| compound | symmetry | system | theory | result | lab value |
|---|---|---|---|---|---|
| rhombohedral InAgSeTe | #166 | - | r2SCAN meta-GGA | density 6.588 g/cm³; mean distance to the nearest neighbour 2.775 Å; lattice constant a 4.195 Å; lattice constant c 42.60 Å; mean distance from the In site to its 7 nearest neighbours 3.117 Å | - |
| cubic HfZr3C | #221 | - | r2SCAN meta-GGA | density 7.842 g/cm³; mean distance to the nearest neighbour 2.499 Å; lattice constant a 4.615 Å; mean distance from the C site to its 6 nearest neighbours 2.307 Å | - |
| orthorhombic Zn2SnO4 | #74 | - | HSE06 hybrid DFT | density 6.348 g/cm³; mean distance to the nearest neighbour 1.999 Å; lattice constant a 6.091 Å; lattice constant b 12.41 Å; lattice constant c 8.679 Å; mean distance from Sn to its 4 nearest neighbours 1.958 Å | Zn2SnO4 (spinel, Fd-3m): density = 6.393 g/cm³ (X-ray density) |
| orthorhombic ordered Hf0.5Ti0.5Zn2 | #47 | - | r2SCAN meta-GGA | density 8.572 g/cm³; mean distance to the nearest neighbour 2.573 Å; lattice constant a 3.016 Å; lattice constant b 4.252 Å; lattice constant c 7.369 Å; mean distance from the Hf site to its 14 nearest neighbours 2.918 Å | - |
| tetragonal Na2HgSnS4 | #82 | - | DFT (PBEsol) | density 3.849 g/cm³; mean distance to the nearest neighbour 2.512 Å; lattice constant a 6.411 Å; lattice constant c 10.36 Å; mean distance from S to its 4 nearest neighbours 2.618 Å | - |
| trigonal ordered Cd0.5Hg0.5Se | #156 | superlattice, 2/2 stacking | r2SCAN meta-GGA | density 6.690 g/cm³; mean distance to the nearest neighbour 2.665 Å; lattice constant a 4.357 Å; lattice constant c 14.22 Å; mean distance from Cd to its 4 nearest neighbours 2.660 Å; mean distance from Hg to its 4 nearest neighbours 2.675 Å | - |
| Cs2MgCdAsP | I212121 | - | HSE06 hybrid DFT | density 4.543 g/cm³; mean distance to the nearest neighbour 3.001 Å; lattice constant a 6.478 Å; lattice constant b 6.482 Å; lattice constant c 17.70 Å; mean distance from P to its 4 nearest neighbours 2.690 Å | - |
| trigonal HfSnS2Te2 | #156 | - | rVV10 | density 6.128 g/cm³; mean distance to the nearest neighbour 2.797 Å; lattice constant a 3.715 Å; lattice constant c 13.98 Å; mean distance from the Sn site to its 6 nearest neighbours 3.040 Å | - |
| monoclinic YScAl2Ge2 | #6 | - | r2SCAN meta-GGA | density 4.817 g/cm³; mean distance to the nearest neighbour 2.740 Å; mean distance from Sc to its 9 nearest neighbours 2.992 Å; mean distance from Y to its 9 nearest neighbours 3.029 Å | - |
| Ca8AgPd3 | P422 | - | r2SCAN meta-GGA | density 3.638 g/cm³; mean distance to the nearest neighbour 3.070 Å; lattice constant a 7.182 Å; lattice constant c 6.619 Å; mean distance from the Pd site to its 10 nearest neighbours 3.132 Å | - |
| Ge2In2S5 | P-3m1 | - | r²SCAN+rVV10 | density 4.490 g/cm³; mean distance to the nearest neighbour 2.529 Å; lattice constant a 3.733 Å; lattice constant c 16.41 Å; mean distance from the S site to its first shell of neighbours 2.592 Å | - |
| InNH2 | P3m1 | - | r²SCAN+D3(BJ) | density 4.250 g/cm³; mean distance to the nearest neighbour 1.386 Å; lattice constant a 3.547 Å; lattice constant c 4.693 Å; mean distance from the In site to its first shell of neighbours 1.751 Å | - |
| LaPd4Zn2 | I4/mmm | - | r2SCAN meta-GGA | density 9.620 g/cm³; mean distance to the nearest neighbour 2.721 Å; lattice constant a 6.695 Å; lattice constant c 5.355 Å; mean distance from the Pd site to its 11 nearest neighbours 2.864 Å | - |
| trigonal Ba2MgH6 | #164 | - | HSE06 hybrid DFT | density 4.028 g/cm³; mean distance to the nearest neighbour 2.138 Å; lattice constant a 5.676 Å; lattice constant c 4.507 Å; mean distance from the Ba site to its 12 nearest neighbours 2.801 Å | a = 5.731, c = 4.519 Å (298 K, synchrotron powder XRD) |
| monoclinic SrPdAuSiGe | #5 | - | r2SCAN meta-GGA | density 8.243 g/cm³; mean distance to the nearest neighbour 2.662 Å; mean distance from Si to its 5 nearest neighbours 2.502 Å; mean distance from Ge to its 5 nearest neighbours 2.590 Å | - |
| orthorhombic Cu2CdHfS2Se2 | #42 | - | r2SCAN meta-GGA | density 5.872 g/cm³; mean distance to the nearest neighbour 2.385 Å; lattice constant a 8.063 Å; lattice constant b 8.108 Å; lattice constant c 11.07 Å; mean distance from the Hf site to its 4 nearest neighbours 2.467 Å | - |
| orthorhombic CaTaO3 | #74 | - | r2SCAN meta-GGA | density 7.253 g/cm³; mean distance to the nearest neighbour 2.096 Å; lattice constant a 5.608 Å; lattice constant b 7.835 Å; lattice constant c 5.608 Å; mean distance from the Ca site to its 12 nearest neighbours 2.811 Å | - |
| monoclinic Tl2LiAgThO4 | #8 | - | HSE06 hybrid DFT | density 7.316 g/cm³; mean distance to the nearest neighbour 2.082 Å; lattice constant a 12.32 Å; lattice constant b 3.725 Å; lattice constant c 9.215 Å; β of the conventional cell 118.4 ° | - |
| rhombohedral LiYOSe | #160 | - | r2SCAN meta-GGA | density 4.525 g/cm³; mean distance to the nearest neighbour 2.348 Å; lattice constant a 3.744 Å; lattice constant c 17.31 Å; mean distance from the O site to its 6 nearest neighbours 2.620 Å | - |
| trigonal ordered Ga0.25Al0.75As0.5P0.5 | #156 | - | r2SCAN meta-GGA | density 3.476 g/cm³; mean distance to the nearest neighbour 2.395 Å; lattice constant a 3.931 Å; lattice constant c 12.94 Å; mean distance from the P site to its 4 nearest neighbours 2.389 Å | - |
| orthorhombic MnFeIrSn | #47 | - | DFT (PBEsol) | density 12.16 g/cm³; mean distance to the nearest neighbour 2.709 Å; lattice constant a 3.774 Å; lattice constant b 3.888 Å; lattice constant c 3.926 Å; mean distance from the Fe site to its 12 nearest neighbours 2.732 Å | - |
| hexagonal Pb4Ta2O9 | #176 | - | HSE06 hybrid DFT | density 9.088 g/cm³; mean distance to the nearest neighbour 2.104 Å; lattice constant a 5.947 Å; lattice constant c 15.92 Å; mean distance from the Pb site to its first shell of neighbours 2.561 Å | - |
| trigonal Zn6S3Se2Te | #156 | - | r2SCAN meta-GGA | density 4.855 g/cm³; mean distance to the nearest neighbour 2.389 Å; lattice constant a 3.959 Å; lattice constant c 19.50 Å; mean distance from the Zn site to its 4 nearest neighbours 2.432 Å | - |
| rhombohedral La3InCu4O8 | #166 | - | r2SCAN meta-GGA | density 5.573 g/cm³; mean distance to the nearest neighbour 1.942 Å; lattice constant a 7.454 Å; lattice constant c 16.98 Å; mean distance from La to its 6 nearest neighbours 2.435 Å; mean distance from In to its 6 nearest neighbours 2.241 Å | - |